Calculated properties

When Co2PtAl [Pmmm] is calculated with r²SCAN+rVV10, the net spin moment is 0.80 μB per atom. When ordered Zr0.5Hf0.5O2 [R-3m] (same cell size and shape as ZrTiO4) is calculated with PBEsol, the average distance from each atom to its closest neighbor is 2.115 Å and the mean distance d_avg of the 8 nearest atoms from the Hf site is 2.129 Å. We ran PW91 on RbSnBr3 [Pm-3m] (external pressure of 2 GPa) (remark: without LO-TO splitting) and found that its highest optical phonon frequency at Γ is 118 cm^-1. We ran MACE-MPA-0 (machine-learned potential) on a nanosheet of SrZrTe6 (in-plane strain: +2.4%, biaxial) and found that its elastic strain energy is 11.41 meV/atom and its avg. in-plane σ2D (tension > 0) is 3.036 N/m. When ordered ZnSiS1.5Te1.5 [C2/m] is calculated with PBEsol, the mean density of states in a window of roughly ±0.2 eV centred on EF is 0.270 states/eV per atom. We ran PBEsol on CsVBr3 [P63/mmc] (+3% (10-10) biaxial strain) (remark: not the ground state) and found that its volume per atom is 32.1 Å3/atom. Experiment gives unstrained CsVBr3 (P63/mmc) a volume of 31.36 Å³/atom (diffraction). We ran optB86b-vdW on La2Au4AgPb [R-3m] (remark: doubtful: it includes the strain energy of another functional's geometry) and found that its formation energy from the elements is -0.63 eV atom⁻¹. When ordered Cd0.5Zn0.5SnO2 [P4mm] is calculated with PBE0@PBE, the calculated minimum direct band gap is 2.436 eV. When Zr2CSi [R-3m] is calculated with PET-OMat-S (machine-learned potential), the frequency of the lowest Γ-point optical mode (negative values denote imaginary frequencies) is 153.4 cm^-1. We ran LDA on ZnSn3O4 [P4mm] (external pressure of 2 GPa) and found that its volume per atom is 15.5 Å3/atom. We ran SevenNet-l3i5 (machine-learned potential) on a nanosheet of ordered InTe0.5Se0.5 (uniaxial strain of +2% in the sheet plane, transverse to the shortest primitive vector, no Poisson relaxation) and found that its frequency of the lowest Γ-point optical mode (negative values denote imaginary frequencies) is 26.69 cm^-1. When MoTi3Si4 [Pmmm] is calculated with PBEsol, the volume per atom is 14.2 Å3/atom. When SnSi4C [P3m1] (+1.6% (0001) biaxial strain, out-of-plane dimension fixed) is calculated with LDA, the mean density of states in a window of roughly ±0.2 eV centred on EF is 0.154 states/eV per atom. When a nanosheet of Mg2SnBr6 is calculated with PBEsol, the calculated minimum direct band gap is 3.164 eV. When LuAl2GaO6 [R3] is calculated with MACE-MPA-0 (machine-learned potential), the incompressibility is 192 GPa. When defect chalcopyrite HgGa2Se4 is calculated with PBEsol, the harmonic mean of the directional hole effective masses is 0.210 mₑ. When InGa3N3As [P3m1] is calculated with LDA, the mean density of states in a window of roughly ±0.2 eV centred on EF is 0.111 states/eV per atom. When InFeO3 [R32] (uniaxial [0001] strain of +3%, laterally clamped) is calculated with PBE, the net spin moment is 0.00 μB per atom. We ran LDA on PtOS [P3m1] and found that its formation energy from the elements is -0.63 eV atom⁻¹. When H2CoO2 [P-3m1] (-0.8% biaxial strain in the (0001) plane) is calculated with optB88-vdW, the spin polarization ratio near the Fermi energy is -99.92 %, the maximum local spin moment is 2.613 μ_B, the elastic strain energy is 0.135 meV/atom and the mean biaxial stress (tension positive) is -1.406 GPa. When rutile SnO2 [P42/mnm] (+2% (001) biaxial strain) is calculated with PBE, the calculated energy gap is 0.80 eV. Measurements on unstrained SnO2 (tetragonal, P42/mnm) find a band gap of 3.6 eV. When Ni2CuSn [Fm-3m] is calculated with PBEsol, the formation energy from the elements is -0.16 eV atom⁻¹. When RuPdNi2Si4 [Pm] is calculated with SevenNet-0 (machine-learned potential), the frequency of the lowest Γ-point optical mode (negative values denote imaginary frequencies) is 89.93 cm^-1. When AgCu3As4S4 [Pm] (-3% (001) biaxial strain) is calculated with PET-OMat-S (machine-learned potential), the volume per atom is 20.0 Å3/atom.